{"compound": "Mn3Ti2La", "space_group": "P4/mmm, tetragonal", "method": "MACE-MPA-0 (machine-learned potential)", "remark": "without LO-TO splitting", "highest optical phonon frequency at Γ [1/cm]": 217}
{"compound": "TeO2", "space_group": "C2", "system": "+3% biaxial strain in the (100) plane", "method": "DFT (PBEsol)", "remark": "doubtful: it relaxed to a cell whose proportions differ from the given one's by over 8%; without LO-TO splitting", "highest optical phonon frequency at Γ [1/cm]": 705, "observed": "unstrained TeO2 (alpha-TeO2 tetragonal, P41212): highest zone-centre phonon 784 cm⁻¹ (single crystal, polarized Raman)"}
{"compound": "Zr2NbMo3", "space_group": "R-3m", "method": "PET-OMAD-S (machine-learned potential)", "remark": "without LO-TO splitting", "highest optical phonon frequency at Γ [1/cm]": 309}
{"compound": "CuNa2LiO2", "space_group": "I4/mmm, tetragonal", "method": "DFT (r2SCAN)", "remark": "without LO-TO splitting", "highest optical phonon frequency at Γ [1/cm]": 787}
{"compound": "Cd5SSe3Te", "space_group": "R3m, rhombohedral", "method": "SevenNet-l3i5 (machine-learned potential)", "remark": "without LO-TO splitting", "highest optical phonon frequency at Γ [1/cm]": 194}
{"compound": "V2TaC2", "space_group": "R-3m, rhombohedral", "method": "MACE-MPA-0 (machine-learned potential)", "remark": "without LO-TO splitting", "highest optical phonon frequency at Γ [1/cm]": 529}
{"compound": "Ga2W", "space_group": "Cmcm, orthorhombic", "system": "keeping the WAl2 lattice", "method": "DFT (r2SCAN)", "remark": "without LO-TO splitting", "highest optical phonon frequency at Γ [1/cm]": 269}
{"compound": "1T-tantalum(IV) selenide", "system": "uniaxially strained by +0.8% along [11-20]", "method": "HSE06+D3(BJ)", "remark": "without LO-TO splitting", "highest optical phonon frequency at Γ [1/cm]": 287}